Lattice constant a: calculated and measured

Cu2MnSnTe4 (I-42m): lab: 6.049 Å (tetragonal) | calculated: DFT-PBE 6.207 Å; DFT-PBEsol 6.079 Å
K3NaP2O6F2 (P-3m1): lab: 5.761 Å (diffraction) | calculated: DFT-r2SCAN 5.731 Å; DFT-HSE06 5.789 Å
MgLa4Ru (F-43m): lab: 14.336 Å (powder X-ray diffraction) | calculated: DFT-r2SCAN 14.32 Å
URu2Si2 (I4/mmm): lab: 4.12 Å (tetragonal); 4.196 Å (diffraction) | calculated: rev-vdW-DF2 4.136 Å; revPBE 4.169 Å; DFT-PBE 4.151 Å; DFT-HSE06 4.156 Å; DFT-PBEsol 4.101 Å; PBE+D3 4.109 Å; DFT (LDA) 4.072 Å; BLYP 4.233 Å
1T-NbSe2 (P-3m1): lab: 3.53 Å (CdI2 type, listed with 1050 C) | calculated: r²SCAN+rVV10 3.489 Å; PBE+D3(BJ) 3.425 Å; r²SCAN+D3(BJ) 3.482 Å; rVV10 3.525 Å
Ca3Cr2Si3O12 (Ia-3d): lab: 11.97 Å (uvarovite); 11.999 Å (garnet, 299 K, X-ray diffraction) | calculated: revPBE 12.21 Å; DFT-HSE06 12 Å; PBE0 12 Å; revPBE+D3 12.03 Å; DFT-r2SCAN 12 Å; DFT (LDA) 11.84 Å; DFT-PBEsol 11.97 Å; PBE+D3 12.02 Å
EuIr4B4 (P42/n): lab: 7.622 Å (diffraction) | calculated: PBE+U 7.722 Å
nickeline (NiAs) (P63/mmc): lab: 3.638 Å (NiAs type (B8)); 3.609 Å (niccolite); 3.619 Å (NiAs type); 3.618 Å (niccolite, 298 K, X-ray diffraction) | calculated: DFT-r2SCAN 3.602 Å; DFT-PBE 3.649 Å; DFT-PBEsol 3.601 Å
zinc-blende FeN (F-43m): lab: 4.307 Å (diffraction); 4.33 Å (γ″, zincblende) | calculated: DFT-r2SCAN 4.208 Å; DFT-PBE 4.234 Å; DFT (LDA) 4.14 Å; DFT-PBEsol 4.187 Å
Nd3CoGaS7 (P63): lab: 9.82 Å (powder XRD) | calculated: DFT-PBE 9.825 Å
Ti3Al (P63/mmc): lab: 5.77 Å (DO19); 5.735 Å (α2, polycrystal, phase in two-phase Ti-Al alloy with about 1 at.% Cr and 0.5 at.% O, X-ray diffraction); 5.798 Å (D0_19, powder, 25.5 at.% Al, X-ray diffraction); 5.782 Å (α2, D0_19) | calculated: DFT-PBE 5.753 Å; DFT-r2SCAN 5.748 Å; DFT-PBEsol 5.687 Å
RbCuO (I4/mmm): lab: 9.541 Å (diffraction) | calculated: DFT-PBEsol 9.381 Å; DFT-r2SCAN 9.476 Å